Compound; Symmetry; Functional; V/N [Å^3/atom]; experimental value
Mn3GaN; Pm-3m; RPBE; 11.0; volume = 11.85 Å³/atom (diffraction)
Fe2MnCrO6; P21/m; PBE+U; 10.2; -